Simulation summary

PBE predicts that Cr2N2NbW (P4/nmm) (P4/nmm ordering, 0% unlike pairs) has an E_form of -0.45 eV per atom.
In experiments on Cu2S4SnZn (I-4), the formation enthalpy is -467.6 kJ/mol. RPBE predicts that Cu2S4SnZn (I-4) (remark: doubtful: it includes the strain energy of another functional's geometry) has an E_form of -0.38 eV per atom.
LDA predicts that Ba2I2O (Ibam) has an E_form of -2.57 eV per atom.
SevenNet-l3i5 (machine-learned potential) predicts that NbVW2 (C2/m) has an E_form of -0.05 eV per atom.
PBE gives FeGe2Mn (P6/mmm) (remark: doubtful: it includes the strain energy of another functional's geometry) an E_form of -0.10 eV per atom.
LDA gives C2Si2SnTi (P3m1) (remark: doubtful: it includes the strain energy of another functional's geometry) an E_form of 0.12 eV per atom.
LDA predicts that Ge2SSe (Pmn21) (remark: doubtful: it includes the strain energy of another functional's geometry) has an E_form of -0.32 eV per atom.
WC gives AgScSe2 (I41/amd) (remark: doubtful: it includes the strain energy of another functional's geometry) an E_form of -1.06 eV per atom.
LDA gives Ga2B2AsPSb2 (Pm) (remark: doubtful: it includes the strain energy of another functional's geometry) an E_form of 0.19 eV per atom.
PBE gives Ge4SiSn3 (P3m1) an E_form of 0.11 eV per atom.
PBE+D3(BJ) gives GeS2SeSn2Te3 (P3m1) an E_form of -0.16 eV per atom.
MACE-MPA-0 (machine-learned potential) predicts that Cr3MnAs4 (P2/m) has an E_form of -0.20 eV per atom.
r2SCAN predicts that Ti4V3N7 (C2/m) has an E_form of -1.65 eV per atom.
PBE gives HfMo2N3 (P63/mmc) an E_form of -0.69 eV per atom.
PBEsol predicts that CdHgCo4O8 (F-43m) (remark: doubtful: it includes the strain energy of another functional's geometry) has an E_form of -0.96 eV per atom.
rSCAN gives AlGaO3 (Cm) (remark: doubtful: it includes the strain energy of another functional's geometry) an E_form of -2.74 eV per atom.
SevenNet-0 (machine-learned potential) predicts that BaZnFeH6 (F-43m) has an E_form of -0.13 eV per atom.
r2SCAN predicts that Al7Sn (P4/mmm) has an E_form of 0.12 eV per atom.
Measurements on CuS (P63/mmc) find a formation enthalpy of -53 kJ/mol (hexagonal). MACE-MPA-0 (machine-learned potential) predicts that covellite CuS (P63/mmc) (remark: doubtful: it includes the strain energy of another functional's geometry) has an E_form of -0.19 eV per atom.
PET-MAD-S 1.6 (machine-learned potential) predicts that AuGaSSe (P-3m1) (remark: doubtful: it includes the strain energy of another functional's geometry) has an E_form of -0.16 eV per atom.
PBEsol gives TiMoN (P21/c) an E_form of -0.98 eV per atom.
optB86b-vdW predicts that Cu2GaZn (P4/mmm) has an E_form of -0.07 eV per atom.
PBE predicts that SSe5Zn6 (C2/m) has an E_form of -0.41 eV per atom.
PBE gives S2SeZn3 (I-4m2) an E_form of -0.82 eV per atom.
PBE+D3(BJ) predicts that Mo2Se7TeW2 (P3m1) has an E_form of -0.56 eV per atom.
PBE predicts that InN6Sc2Y3 (Pm) (remark: doubtful: it includes the strain energy of another functional's geometry) has an E_form of -1.61 eV per atom.
PBEsol gives NbCuCo2 (P4/mmm) an E_form of -0.12 eV per atom.
PET-OMAD-S (machine-learned potential) predicts that AgAuCu2 (P4/mmm) has an E_form of 0.00 eV per atom.
vdW-DF predicts that LiRhIn2 (Fm-3m) has an E_form of -0.34 eV per atom.
PET-OMat-S (machine-learned potential) predicts that MoNiP2 (P-3m1) has an E_form of -0.53 eV per atom.
PET-OMAD-S+D3(BJ) (machine-learned potential) gives Al3AsPSb (Imm2) an E_form of -0.26 eV per atom.
PET-OMat-S (machine-learned potential) predicts that CCrMoN (R3m) has an E_form of -0.14 eV per atom.